MACE-MPA-0 (machine-learned potential) predicts that IrPdSi2 (Pmn21) has a volume of 14.7 Å³/atom.
DFT-PBE gives titanium molybdenum nitride (TiMoN2) (P4/mmm) a volume of 9.9 Å³/atom.
MACE-MPA-0 (machine-learned potential) gives lead palladium fluoride (PbPdF4) (I4/mcm) a volume of 16.5 Å³/atom.
rev-vdW-DF2 gives Mo2SSe2Te (P3m1) (P3m1 configuration, 8% heteroatomic pairs) a volume of 20.9 Å³/atom.
AM05 gives cubic SrF2 a volume of 16.2 Å³/atom. Measurements on it find a volume of 16.26 Å³/atom (diffraction).
DFT (r2SCAN) gives tantalum vanadium nitride (Ta5VN3) (Cm) a volume of 12.9 Å³/atom.
DFT (r2SCAN) predicts that ZrHf2Si2Ge (Cmmm) (at p = 15 GPa) has a volume of 16.2 Å³/atom.
DFT-PBEsol predicts that the Ru-Pt-Ag compound Ru2PtAg (P3m1) (at p = 8 GPa) has a volume of 14.1 Å³/atom.